Computed values

- orthopyroxene MgGeO3: r2SCAN meta-GGA average volume per atom 11.3 Å^3/atom; vs measured: MgGeO3 (C2/c): volume 10.88 Å³/atom (293 K, diffraction)
- cubic HfPt3 in Pm-3m, cubic, in the CrPt3 lattice: r2SCAN meta-GGA mean nearest-neighbor separation 2.755 Å, mean bond length between the Hf site and its 12 nearest neighbours 2.755 Å
- tetragonal Fr2PtH4 in I4/mmm, tetragonal: HSE06 hybrid DFT elastic constant C13 9.33 GPa, elastic constant C33 25.24 GPa, elastic constant C44 5.07 GPa, VRH Poisson's ratio 0.329, polycrystalline longitudinal elastic wave velocity vl 1.780 km/s, transverse sound velocity vt of the polycrystalline aggregate 0.898 km/s
- orthorhombic RhN2 in Pnnm, orthorhombic, under uniaxial strain of +0.8% in the [010] direction: PET-OMat-S (machine-learned potential) strain energy per atom 1.088 meV/atom, longitudinal stress in uniaxial tension (+) or compression (−) 4.488 GPa